{"compound": "GaCN2", "space_group": "P63/mmc", "method": "rev-vdW-DF2", "N(E) within ~0.2 eV of EF [states/eV per atom]": 0.156}
{"compound": "tungsten carbide", "space_group": "Fm-3m", "system": "ε_biax = -1.5% in the (110) plane", "method": "GGA-PBEsol", "lowest zone-center optical phonon frequency (negative if imaginary) [cm⁻¹]": 418.8}
{"compound": "lithium hexafluorophosphate", "space_group": "R-3", "method": "PBE+D4", "mean atomic volume [Å3/atom]": 11.0}
{"compound": "zinc silicon nitride", "space_group": "P3m1", "method": "HSE06 hybrid DFT", "calculated minimum vertical band gap [eV]": 1.889}
{"compound": "Ba3TaTi2O9", "space_group": "Cmmm", "system": "+1% uniaxial strain along [001]", "method": "GGA-PBEsol", "mean atomic volume [Å3/atom]": 13.0}
{"compound": "FeNiB", "space_group": "Fmmm", "system": "ε_biax = -2% in the (010) plane", "method": "GGA-PBE", "longest Ni–neighbour distance in the first coordination sphere [Å]": 2.674, "εzz (z normal to the (010) plane) [%]": 1.532}
{"compound": "TaW2ReSe8", "space_group": "Pmm2", "system": "+0.8% uniaxial strain along [001]", "method": "PBE+D3(BJ)", "N(E) within ~0.4 eV of EF [states/eV per atom]": 0.380, "near-EF spin polarization [%]": 2.49, "strain energy [meV per atom]": 0.652, "tension-positive uniaxial stress [GPa]": 1.217}
{"compound": "CdCuO2", "space_group": "R3m", "system": "-0.5% [0001] uniaxial strain", "method": "WC", "remark": "doubtful", "mean atomic volume [Å3/atom]": 13.5}
{"compound": "CdI2-type hafnium diselenide", "method": "PBE+D3(BJ)", "remark": "without LO-TO splitting", "top zone-centre optical mode [cm⁻¹]": 218}
{"compound": "Li2CuSb", "space_group": "F-43m", "method": "GW (G0W0 from LDA)", "calculated minimum vertical band gap [eV]": 1.477}
{"compound": "TaReS2Se2", "system": "nanosheet", "method": "PW91", "remark": "doubtful: it includes the strain energy of another functional's geometry", "formation enthalpy [eV/atom]": -0.79}
{"compound": "buetschliite-type K2MnSe2O6", "method": "PBE+U", "magnetization M [μ_B/atom]": 0.00}
{"compound": "In2GaAl2P5", "space_group": "Imm2", "method": "PET-OMat-S (machine-learned potential)", "mean atomic volume [Å3/atom]": 22.9}
{"compound": "RhAl3", "space_group": "Pm-3m", "system": "-1% [111] uniaxial strain", "method": "GGA-PBEsol", "lowest zone-center optical phonon frequency (negative if imaginary) [cm⁻¹]": 135.0}
{"compound": "HfSi2O6", "space_group": "C2", "method": "r2SCAN meta-GGA", "mean atomic volume [Å3/atom]": 15.2}
{"compound": "tungsten trisulfide", "space_group": "Pm-3m", "system": "ε_biax = +3% in the (001) plane", "method": "HSE06 hybrid DFT", "calculated band gap Eg [eV]": 0.00}
{"compound": "Zn3HgSe4", "space_group": "Pm", "system": "-1.5% biaxial strain in the (010) plane", "method": "MACE-MPA-0+D3(BJ) (machine-learned potential)", "strain energy [meV per atom]": 3.279, "avg. in-plane stress (+ = tension) [GPa]": -1.417}
{"compound": "cubic SrNbO3", "method": "GGA-PBE", "mean atomic volume [Å3/atom]": 13.4, "lab value": "SrNbO3 (Pnma): volume = 13.07 Å³/atom (diffraction)"}
{"compound": "AlRuO3", "space_group": "Pm-3m", "method": "HSE06 hybrid DFT", "remark": "not the ground state; doubtful", "highest spin magnetic moment among all atomic sites [μB]": 3.718}
{"compound": "SnHfS4", "space_group": "P-3m1", "method": "r2SCAN+rVV10", "remark": "without LO-TO splitting", "top zone-centre optical mode [cm⁻¹]": 361}
{"compound": "Sc2LuAlO6", "space_group": "P-6m2", "method": "HSE06 hybrid DFT", "calculated band gap Eg [eV]": 5.27}
{"compound": "ScYAlN3", "space_group": "I4mm", "method": "SevenNet-0 (machine-learned potential)", "lowest zone-center optical phonon frequency (negative if imaginary) [cm⁻¹]": -240.1}
{"compound": "W3MoGeSi7", "space_group": "Cm", "system": "ε_biax = +2.4% in the (001) plane", "method": "GGA-PBEsol", "N(E) within ~0.4 eV of EF [states/eV per atom]": 0.175, "strain energy [meV per atom]": 23.83, "avg. in-plane stress (+ = tension) [GPa]": 11.27}
{"compound": "HfTiSSe3", "space_group": "P3m1", "method": "PBE+D3(BJ)", "remark": "without LO-TO splitting", "top zone-centre optical mode [cm⁻¹]": 324}
{"compound": "potassium hexahydridoplatinate", "space_group": "Fm-3m", "method": "AM05", "mean atomic volume [Å3/atom]": 15.1}
{"compound": "TaSbO5", "space_group": "Pm", "method": "revTPSS", "me* [m₀]": 0.47}
{"compound": "Ge4S2SeTe", "space_group": "Pm", "method": "r2SCAN+rVV10", "mean atomic volume [Å3/atom]": 23.8}
{"compound": "ZrTi3Si4", "space_group": "Pm", "method": "PET-OMat-S (machine-learned potential)", "remark": "without LO-TO splitting", "top zone-centre optical mode [cm⁻¹]": 428}
{"compound": "CrHfCN", "space_group": "P4/mmm", "method": "MACE-MPA-0 (machine-learned potential)", "mean atomic volume [Å3/atom]": 10.4}
{"compound": "Ga", "space_group": "Cmce", "system": "+1% biaxial strain in the (100) plane, other dimensions held", "method": "GGA-PBEsol", "remark": "doubtful: the k-mesh, or the interpolation on it, may be too coarse", "lowest zone-center optical phonon frequency (negative if imaginary) [cm⁻¹]": 69.24}
{"compound": "Sn5SSeTe3", "space_group": "I4mm", "method": "GGA-PBE", "mean atomic volume [Å3/atom]": 30.8}
{"compound": "zirconium tetrachloride", "space_group": "P2/c", "system": "+2.4% [100] uniaxial strain", "method": "PBE+D3(BJ)", "strain energy [meV per atom]": 0.394, "tension-positive uniaxial stress [GPa]": 0.266}